Calculated properties

Calculations on the zircon-type VScO4 (110) surface (7.2 Å film) with GW (G₀W₀@PBE) yield a calculated lowest direct bandgap of 5.250 eV. As measured, bulk VScO4 (I41/amd) has an optical gap of 3.49 eV (77 K, lowest band of the luminescence excitation spectrum).
With DFT-r2SCAN, we obtain for the SnFe5 (010) surface [C2/m, No. 12] (8.2 Å film) a DOS within ~0.2 eV of E_F of 0.537 states/eV per atom, a spin polarisation of the electronic states near the Fermi level of -42.69 % and a largest local magnetic moment (spin contribution) of 2.980 Bohr magnetons.